First-principles data

We ran r²SCAN on Ca12Au5N2 [C2/m, #12] and found that its Fermi-level density of states is 0.36 per eV per atom.
When HfIrGe [Pnma] is calculated with r²SCAN, the calculated electronic band gap is 0.00 eV. Experimentally, HfIrGe (Pnma) has a band gap of 0 eV (a metal, no gap).